Calculated properties

gamma-tellurium dioxide, (001) biaxial strain, ε = -1.5% by PBE+D3(BJ) -> calculated energy gap 2.92 eV; vs experimental value: unstrained TeO2 (α, P41212): optical gap = 3.75 eV
LiF2H [R-3m], -2% biaxial strain in the (0001) plane by GW (G0W0@PBE) -> calculated energy gap 12.63 eV
SnSb2S2Te2, sheet, +0.5% biaxial strain in its plane by DFT (PBEsol) -> calculated energy gap 0.41 eV
magnesium zinc oxide (MgZnO₂) [No. 115], under 15 GPa by GW (G0W0@PBEsol) -> calculated energy gap 4.07 eV; vs experimental value: Mg0.5Zn0.5O (alloy): band gap = 4.5 eV (film)
indium aluminum nitride (InAl₂N₃) [No. 119] by DFT (r2SCAN) -> calculated energy gap 2.23 eV
Mo₃WSSe₇, nanosheet, biaxial strain ε∥ = -2% by DFT (PBE) -> calculated energy gap 1.50 eV
MgCdGe2O4 [P4mm] by LAK -> calculated energy gap 0.84 eV
Mg4CBr4 [I4/mmm], at 3 GPa by DFT (r2SCAN) -> calculated energy gap 1.65 eV
Ba4Zr3SnO12 [P4/mmm], +2% biaxial strain in the (001) plane, other dimensions held by DFT (r2SCAN) -> calculated energy gap 3.12 eV
Ta2NbP3 [P-62c] by DFT (PBEsol) -> calculated energy gap 0.00 eV
PdNiGe4 [R-3m] by LAK -> calculated energy gap 0.00 eV
intermetallic Fe₄CoPt₂Ni [No. 38], +1.8% shear deformation between [001] and [010] by DFT (PBEsol) -> calculated energy gap 0.00 eV
cadmium zinc gallium oxide (CdZnGa₄O₈) [No. 12], (001) in-plane biaxial strain of +1%, no out-of-plane cell relaxation by DFT (PBE) -> calculated energy gap 0.66 eV
SiGe [No. 166] by GFN1-xTB (tight binding) (remark: doubtful: the gap is so narrow that the bands may be crossed or inverted) -> calculated energy gap 0.12 eV; vs experimental value: Si0.5Ge0.5 (alloy, amorphous): optical gap = 1.43 eV (film, hydrogenated a-Si,Ge:H, about 50 at.% Ge, magnetron sputtered, Tauc plot)
hafnium disulphide [No. 186] by PBE+D3(BJ) -> calculated energy gap 0.94 eV; vs experimental value: HfS2 (phase not stated): band gap = 2.0 eV (bulk)
CaF2 [Fm-3m], on the lattice of CdF2 by GW (G0W0@LDA) -> calculated energy gap 10.81 eV; vs experimental value: unstrained CaF2 (fluorite, Fm-3m): band gap = 12.11 eV (298 K)
zinc-blende ZnS [F-43m] by PW91 -> calculated energy gap 1.98 eV; vs experimental value: band gap = 3.66 eV (β)
scandium aluminum nitride (Sc₅AlN₆) [No. 12] by PBE0+D3(BJ)-ATM -> calculated energy gap 1.85 eV
SRO [No. 74], (001) biaxial strain, ε = +1.5% by HSE03 -> calculated energy gap 0.00 eV; vs experimental value: unstrained SrRuO3 (phase not stated): band gap = 0 eV (metallic, no gap)
magnesium copper oxide (MgCuO₂) [No. 99], at the lattice parameters of MgSnO₂ by DFT-LDA -> calculated energy gap 0.00 eV
WMoS2Se2 [P-6m2], -1.5% biaxial strain in the (0001) plane by GFN1-xTB (tight binding) (remark: doubtful: it relaxed to a cell whose proportions differ from the given one's by over 8%) -> calculated energy gap 0.68 eV; vs experimental value: WMoS2Se2 (alloy, P63/mmc): optical gap = 1.74 eV (nanostructure, UV-Vis absorbance)
intermetallic LiCaAgAl [No. 216], under 7.5 GPa by DFT (PBEsol) -> calculated energy gap 0.00 eV
In3GaSe4, sheet, +4% biaxial strain in its plane by HSE06@PBE -> calculated energy gap 1.60 eV
GeSi₅N₈ [No. 82], (100) biaxial strain, ε = +3% by DFT (PBEsol) -> calculated energy gap 3.32 eV